crystal & symmetry & case & expt. & theory & remark & result \\
\hline
Nb-W compound NbW & Pm-3m & - & - & RPBE & doubtful: it includes the strain energy of another functional's geometry & relative total energy (P21/m phase taken as zero) 22.65 meV/atom \\
Th-Au-Al compound ThAu2Al2 & P4/nmm & - & - & PBEsol & - & electronic density of states near the Fermi level (within about 0.2 eV) 0.405 states/eV per atom; arithmetic mean of the Voigt and Reuss shear moduli 51.11 GPa; Young's modulus (Voigt–Reuss–Hill average) 135.2 GPa; elastic constant C11 197.9 GPa; elastic constant C12 71.34 GPa; elastic constant C13 109.3 GPa \\
AgBaLaTeO6 & F-43m & - & - & PBE & - & heat of formation -1.8 eV per atom \\
TaSi3C4 & P3m1 & - & - & GFN1-xTB (tight binding) & - & electronic density of states near the Fermi level (within about 0.2 eV) 0.455 states/eV per atom; arithmetic mean of the Voigt and Reuss shear moduli 77.31 GPa; Young's modulus (Voigt–Reuss–Hill average) 202.7 GPa; elastic constant C11 306.6 GPa; elastic constant C12 127.1 GPa; elastic constant C13 93.22 GPa \\
Sc2GaAl2N5 (scandium gallium aluminum nitride) & Imm2 & - & - & PBEsol & - & unit-cell parameter a 3.238 Å; cell length b 16.55 Å; lattice parameter c 4.506 Å; volumetric mass density 3.903 g cm⁻³; mean nearest-neighbour (NN) spacing 1.945 Å \\
AlIn4GaTe3Se3 & - & sheet & - & r²SCAN & - & electron effective mass m* 0.17 m₀ \\
Bi2VAsO8 & I-4 & - & - & PBEsol & - & calculated band-gap energy 2.4 eV \\
Li3VO4 & Pmn21 & - & optical gap 3.87 eV (single crystal, UV-visible transmission edge) & HSE06 & - & calculated direct band gap 5.666 eV \\
In6AlGaS8 (indium aluminum gallium sulfide) & Amm2 & -1.2% (010) biaxial strain & - & r²SCAN & - & unit-cell parameter a 11.09 Å; cell length b 11.87 Å; lattice parameter c 6.214 Å; volumetric mass density 4.231 g cm⁻³; mean nearest-neighbour (NN) spacing 2.474 Å; minimum distance from Ga to its nearest neighbors 2.285 Å \\
Li3PS4 & I-42m & +2% axial strain along [110] at fixed cross-section & - & PET-OMat-S (machine-learned potential) & - & lowest optical-branch frequency at the BZ center (negative for an imaginary mode) 101.1 cm^-1 \\
NaCl-type ErS & - & - & bulk modulus 101.5 GPa (isothermal, static compression) & SevenNet-l3i5 (machine-learned potential) & not the ground state & incompressibility 102 GPa \\
Cu-Ga-Cd compound CuGaCd & Pmmm & - & - & PBEsol & - & electronic density of states near the Fermi level (within about 0.2 eV) 0.312 states/eV per atom; average Fermi velocity 10.47 10⁵ m/s \\